Simulation summary

perovskite BaO₃Sn
functional: B3LYP
theoretical widest gap near the Fermi level: 2.739 eV
theoretical gap between filled and empty levels: 2.739 eV
lab value: band gap 2.95 eV (cubic perovskite, single crystal, optical transmission)

Al₂In₄P₅Sb (P1), S-for-P substitution (S_P) (site 5 of 5), on 1 of 10 sublattice sites
functional: HSE06
theoretical widest gap near the Fermi level: 0.989 eV
theoretical gap between filled and empty levels: 0.000 eV

ordered CuIn₀.₅Al₀.₅SSe (C2), As-for-Se substitution (As_Se), on 1 of 10 sublattice sites
functional: LDA
theoretical widest gap near the Fermi level: 0.616 eV
theoretical gap between filled and empty levels: 0.000 eV

GaHSiSr (P3m1), Sn-for-Ga substitution (Sn_Ga), on 1 of 9 sublattice sites
functional: WC
theoretical widest gap near the Fermi level: 0.218 eV
theoretical gap between filled and empty levels: 0.000 eV

CsO₈P₂Ta (C2/m), Ge-for-P substitution (Ge_P), on 1 of 6 sublattice sites
functional: HSE06
theoretical widest gap near the Fermi level: 2.911 eV
theoretical gap between filled and empty levels: 2.240 eV
net spin moment of the cell: 1 μB
largest spin moment on one atom: 0.801 μB

ordered Ga₀.₇₅Al₀.₂₅As (Cm), Se-for-As substitution (Se_As) (site 1 of 4), 25% Se doping
functional: r2SCAN
theoretical widest gap near the Fermi level: 0.510 eV
theoretical gap between filled and empty levels: 0.000 eV
lab value: Ga0.75Al0.25As (alloy, F-43m): band gap 1.81 eV (film, 300 K, direct, reflectivity)

AlAs₃GaIn (C2), Sb-for-As substitution (Sb_As) (next to 1 Al, 1 Ga and 2 In), on 1 of 18 sublattice sites
functional: HSE06
theoretical widest gap near the Fermi level: 1.235 eV
theoretical gap between filled and empty levels: 1.235 eV

Al₅As₆In (P1)
functional: r2SCAN
theoretical widest gap near the Fermi level: 1.806 eV
theoretical gap between filled and empty levels: 1.806 eV

ordered Cd₀.₁₂₅Zn₀.₈₇₅S₀.₇₅Se₀.₂₅ (Cm)
functional: vdW-DF3-opt1
theoretical widest gap near the Fermi level: 1.451 eV
theoretical gap between filled and empty levels: 1.451 eV

As₅Ga₃In₃P (Pm)
functional: r2SCAN
theoretical widest gap near the Fermi level: 0.519 eV
theoretical gap between filled and empty levels: 0.519 eV

SrAl4O7 (C2/c), Sb substituting for Al (site 2 of 2), 1 in 16
functional: DD-RSH-CAM
theoretical widest gap near the Fermi level: 6.398 eV
theoretical gap between filled and empty levels: 6.398 eV
lab value: SrAl4O7 (C2/c): optical gap 5.11 eV (powder, doped with 15% Dy3+, combustion synthesis, UV absorption)

LuScHfO5 (Cmc21)
functional: r²SCANh
theoretical widest gap near the Fermi level: 6.081 eV
theoretical gap between filled and empty levels: 6.081 eV

AgInMg₂Te₄ (I4̄2m), Sc-for-In substitution (Sc_In), on 1 of 5 sublattice sites
functional: HSE06
theoretical widest gap near the Fermi level: 2.205 eV
theoretical gap between filled and empty levels: 2.205 eV

O1-NiO₂, Ge-for-Ni substitution (Ge_Ni), on 1 of 9 sublattice sites
functional: HSE06+D3(BJ)
theoretical widest gap near the Fermi level: 2.479 eV
theoretical gap between filled and empty levels: 2.479 eV

orthorhombic CaGeO₃ perovskite, K-for-Ca substitution (K_Ca), 25% K doping
functional: PBEsol
remark: doubtful: the moment doesn't fit the electron count, so bands are partly filled on this k-mesh
theoretical widest gap near the Fermi level: 1.535 eV
theoretical gap between filled and empty levels: 0.000 eV

AsB₅N₃P (Imm2)
functional: PBEsol
theoretical widest gap near the Fermi level: 0.201 eV
theoretical gap between filled and empty levels: 0.201 eV

Ag2HgGeS4 (I-42m), Se substituting for S, 1 in 16
functional: HSE06
theoretical widest gap near the Fermi level: 1.140 eV
theoretical gap between filled and empty levels: 1.140 eV

K3Ir2O6 (R-3)
functional: r²SCAN50+SOC
remark: doubtful: the cells may be in different spin or electronic states, so their differences needn't come from the stated change
theoretical widest gap near the Fermi level: 1.860 eV
theoretical gap between filled and empty levels: 1.860 eV

CdP₂Sn chalcopyrite, Bi-for-P substitution (Bi_P), on 1 of 16 sublattice sites
functional: HSE06
theoretical widest gap near the Fermi level: 0.889 eV
theoretical gap between filled and empty levels: 0.889 eV
lab value: undoped CdP2Sn (chalcopyrite, I-42d): band gap 1.17 eV

rhombohedral Bi₂Se₃ (R3̄m), Co-for-Bi substitution (Co_Bi), on 1 of 14 sublattice sites
functional: HSE06
theoretical widest gap near the Fermi level: 1.104 eV
theoretical gap between filled and empty levels: 1.104 eV
lab value: undoped Bi2Se3 (rhombohedral tetradymite, R-3m): band gap 0.22 eV (10 K, luminescence)

ordered In₀.₁₂₅Al₀.₈₇₅N (Pm), Si-for-N substitution (Si_N) (site 5 of 8), on 1 of 16 sublattice sites
functional: HSE06
theoretical widest gap near the Fermi level: 1.254 eV
theoretical gap between filled and empty levels: 0.000 eV

Bi₂O₅Sr₂ (P2₁/m), Ge-for-Bi substitution (Ge_Bi) (site 2 of 2), on 1 of 8 sublattice sites
functional: HSE06
theoretical widest gap near the Fermi level: 1.751 eV
theoretical gap between filled and empty levels: 1.751 eV
net spin moment of the cell: 1 μB
largest spin moment on one atom: 0.121 μB

In₃N₈Sc₄Y (P2/m), Lu-for-Sc substitution (Lu_Sc) (site 2 of 2), on 1 of 12 sublattice sites
functional: r2SCAN
theoretical widest gap near the Fermi level: 1.479 eV
theoretical gap between filled and empty levels: 1.479 eV

huntite-type Al₃B₄O₁₂Tm
functional: HSE06
remark: doubtful
theoretical widest gap near the Fermi level: 4.615 eV